Compound  Space group  Case  Theory  Remark  Result  measured
Si5CGe4  R3m  -1% uniaxial strain along [0001]  GFN1-xTB (tight binding)  -  density of states within about 0.2 eV of the Fermi level 0.059 states/eV per atom; energy relative to the unstrained cell 0.947 meV/atom; uniaxial stress, positive in tension -1.512 GPa  -
BiTaSe4  P-6m2, hexagonal  +1.5% biaxial strain in the (0001) plane  PBE+D3(BJ)  -  density of states within about 0.2 eV of the Fermi level 0.767 states/eV per atom; energy relative to the unstrained cell 3.939 meV/atom; mean in-plane stress, positive in tension 1.758 GPa  -
GaHF  F-43m  at 12 GPa  DFT (PBE)  -  density of states within about 0.2 eV of the Fermi level 0.549 states/eV per atom; mean Fermi velocity 3.048 10⁵ m/s  -
Ge2Si3C3Sn2  R3m  -2% biaxial strain in the (0001) plane  DFT (PBEsol)  doubtful: the k-mesh, or the interpolation on it, may be too coarse  density of states within about 0.2 eV of the Fermi level 0.111 states/eV per atom  -
Pt2Ge  P63/mmc, hexagonal  at 4.5 GPa  SCAN  -  density of states within about 0.2 eV of the Fermi level 0.453 states/eV per atom  -
C49 TiSi2  Cmcm  +1% uniaxial strain along [010]  DFT-LDA  -  density of states within about 0.2 eV of the Fermi level 0.267 states/eV per atom  -
VSnAs2Cl2  P2/m, monoclinic  at 0.5 GPa  r²SCAN+rVV10  -  density of states within about 0.2 eV of the Fermi level 0.515 states/eV per atom; spin polarisation near the Fermi level 37.62 %; largest spin moment on one atom 1.378 μB  -
CuSe  P63mc, hexagonal  -  vdW-DF-cx  -  density of states within about 0.2 eV of the Fermi level 0.766 states/eV per atom; mean Fermi velocity 4.649 10⁵ m/s; energy relative to the P63/mmc structure 23.01 meV/atom  -
Al3AsS3  R3m  -  DFT (PBEsol)  -  density of states within about 0.2 eV of the Fermi level 0.425 states/eV per atom  -
LaHF  F-43m, cubic  at 12 GPa  r2SCAN meta-GGA  -  density of states within about 0.2 eV of the Fermi level 0.369 states/eV per atom; mean Fermi velocity 4.906 10⁵ m/s  -
RuNbO4  Cmmm  -  DFT (PBEsol)  -  density of states within about 0.2 eV of the Fermi level 0.686 states/eV per atom; spin polarisation near the Fermi level -16.98 %; largest spin moment on one atom 0.228 μB  -
NaNiSe2  C2/c, monoclinic  +2% biaxial strain in the (001) plane  DFT (PBE)  -  density of states within about 0.2 eV of the Fermi level 0.832 states/eV per atom; energy relative to the unstrained cell 2.933 meV/atom; mean in-plane stress, positive in tension 0.964 GPa  -
RuPt  P-6m2, hexagonal  at 8 GPa  AM05  -  density of states within about 0.2 eV of the Fermi level 1.303 states/eV per atom; mean Fermi velocity 3.797 10⁵ m/s  -
hcp Co  P63/mmc  -  DFT (PBE)  -  density of states within about 0.2 eV of the Fermi level 0.836 states/eV per atom; mean Fermi velocity 3.779 10⁵ m/s; spin polarisation near the Fermi level -61.33 %; largest spin moment on one atom 1.632 μB  ordered moment 1.71 μB (powder, for Co)
WTaSe3Te  P3m1  -  LDA (VWN)  -  density of states within about 0.2 eV of the Fermi level 0.644 states/eV per atom  -
CuVOTe  P4/nmm, tetragonal  -  PBE+U  -  density of states within about 0.2 eV of the Fermi level 0.266 states/eV per atom; spin polarisation near the Fermi level 57.21 %; largest spin moment on one atom 2.024 μB  -
L10 AuAg  P4/mmm, tetragonal  +1.5% uniaxial strain along [100]  DFT (PBE)  -  density of states within about 0.2 eV of the Fermi level 0.290 states/eV per atom; mean Fermi velocity 12.29 10⁵ m/s; energy relative to the unstrained cell 0.668 meV/atom; uniaxial stress, positive in tension 0.797 GPa  -
Ga3NAs2  P3m1, trigonal  +1% uniaxial strain along [0001], other dimensions held  PBE+D4  -  density of states within about 0.2 eV of the Fermi level 0.108 states/eV per atom  -
SnSi2CGe2  I-4m2, tetragonal  -  DFT (PBEsol)  doubtful  density of states within about 0.2 eV of the Fermi level 0.324 states/eV per atom  -
B2 WMo  Pm-3m, cubic  at 6 GPa  DFT (PBE)  -  density of states within about 0.2 eV of the Fermi level 0.494 states/eV per atom; mean Fermi velocity 6.580 10⁵ m/s  -
HfTa2O6  I4/mmm, tetragonal  -  DFT (PBEsol)  -  density of states within about 0.2 eV of the Fermi level 0.964 states/eV per atom  -
ScNbC2  R-3m  -  DFT (PBE)  -  density of states within about 0.2 eV of the Fermi level 0.158 states/eV per atom; mean Fermi velocity 5.421 10⁵ m/s  -
PtAgCuAl  Pmmm, orthorhombic  +1% uniaxial strain along [010], other dimensions held  optB88-vdW  -  density of states within about 0.2 eV of the Fermi level 0.372 states/eV per atom; mean Fermi velocity 7.336 10⁵ m/s; energy relative to the unstrained cell 0.950 meV/atom; uniaxial stress, positive in tension 1.929 GPa  -
Cs4Ge3S3  Fmm2, orthorhombic  at 0.5 GPa  revTPSS  -  density of states within about 0.2 eV of the Fermi level 0.264 states/eV per atom  -
CdIn2SnO6  P-6m2  -  DFT-LDA  -  density of states within about 0.2 eV of the Fermi level 0.097 states/eV per atom  -
InAlB2Sb4  Cm, monoclinic  -2% biaxial strain in the (001) plane  TPSS  -  density of states within about 0.2 eV of the Fermi level 0.132 states/eV per atom  -
Ni2In3  P-3m1, trigonal  -1% biaxial strain in the (0001) plane  DFT (PBE)  -  density of states within about 0.2 eV of the Fermi level 0.344 states/eV per atom; mean in-plane stress, positive in tension -1.966 GPa  -
VTe2  -  sheet, +2% biaxial strain in its plane  DFT-LDA  -  density of states within about 0.2 eV of the Fermi level 0.828 states/eV per atom; spin polarisation near the Fermi level -12.85 %; largest spin moment on one atom 0.260 μB; mean in-plane stress, positive in tension 1.510 N/m  -
Hf2Au  I4/mmm  -  DFT (PBE)  -  density of states within about 0.2 eV of the Fermi level 0.366 states/eV per atom; mean Fermi velocity 4.837 10⁵ m/s  -
rock-salt TiN  Fm-3m  +1% biaxial strain in the (110) plane  DFT (PBE)  -  density of states within about 0.2 eV of the Fermi level 0.436 states/eV per atom; mean Fermi velocity 6.855 10⁵ m/s; energy relative to the unstrained cell 3.372 meV/atom; mean in-plane stress, positive in tension 5.585 GPa  -
Cu2NiSn  F-43m  -  DFT (PBE)  -  density of states within about 0.2 eV of the Fermi level 0.387 states/eV per atom; mean Fermi velocity 8.467 10⁵ m/s; shear modulus (Hill average) 25.63 GPa; Young's modulus (Hill average) 72.29 GPa; elastic constant C11 138.1 GPa; elastic constant C12 132.8 GPa  -
HfMoN2  P-3m1, trigonal  -4.5% biaxial strain in the (0001) plane, other dimensions held  DFT (PBEsol)  -  density of states within about 0.2 eV of the Fermi level 0.216 states/eV per atom; mean Fermi velocity 4.195 10⁵ m/s  -